First-principles data

C17Fe5PdO16 (space group P-1, no. 2) / r²SCAN+D3(BJ) / cell volume per atom 14.3 Å^3/atom
MgVO3 (space group R-3, no. 148), antiferromagnetic order between adjacent (10-10) planes / r2SCAN / cell volume per atom 10.0 Å^3/atom [observed: MgVO3 (Cmmm): volume = 13.88 Å³/atom (diffraction)]
AgSbS2 (space group Pnma, no. 62), (010)-plane biaxial strain: -0.5% / r2SCAN / cell volume per atom 23.7 Å^3/atom [observed: unstrained AgSbS2 (C2/c): volume = 23.17 Å³/atom (diffraction)]
HfZrGe2O8 (space group Pm, no. 6) / SevenNet-l3i5 (machine-learned potential) / formation energy from the elements -2.43 eV atom⁻¹
TiIr4Cu (space group F-43m, no. 216) / PBEsol+SOC / DOS near E_F (about ±0.2 eV) 1.075 states/eV per atom
SnBr2 (space group P-3m1, no. 164) / LDA (remark: doubtful: it includes the strain energy of another functional's geometry) / total-energy difference E − E_Pnma 33.64 meV atom⁻¹
Zr2CuAsP (space group P3m1, no. 156) / r2SCAN / theoretical VBM–CBM gap 0.00 eV
Al7PAs2Sb4 (space group R3m, no. 160) / PET-OMAD-S (machine-learned potential) / formation energy from the elements -0.22 eV atom⁻¹
InGa2NSb2 (space group Cm, no. 8) / MS-PBEl (remark: doubtful: it includes the strain energy of another functional's geometry) / formation energy from the elements 0.11 eV atom⁻¹
In3AlNP3 (space group P3m1, no. 156) / rev-vdW-DF2 (remark: doubtful: it includes the strain energy of another functional's geometry) / formation energy from the elements -0.16 eV atom⁻¹
Sn2S3Se (space group P3m1), +3% biaxial strain in the (0001) plane / r²SCAN+rVV10 / directionally averaged hole effective mass (harmonic mean) 0.460 m₀
Sn2Hg3Se2Te3 (space group C2/m, no. 12) / PET-OMat-S (machine-learned potential) / formation energy from the elements -0.16 eV atom⁻¹
Pb4MgS2Se3 (space group R-3m, no. 166) / HSE06 / cell volume per atom 26.4 Å^3/atom
Hf3Ti2In3 (space group Immm) / SOGGA (remark: doubtful: it includes the strain energy of another functional's geometry) / formation energy from the elements -0.20 eV atom⁻¹
C3H2F6O4S2 (space group P21, no. 4), under an applied pressure of 4 GPa / r²SCAN+D3(BJ) (remark: doubtful) / directionally averaged hole effective mass (harmonic mean) 6.312 m₀
ScTeCl (space group Pmmn, no. 59) / optPBE-vdW (remark: doubtful) / directionally averaged hole effective mass (harmonic mean) 0.345 m₀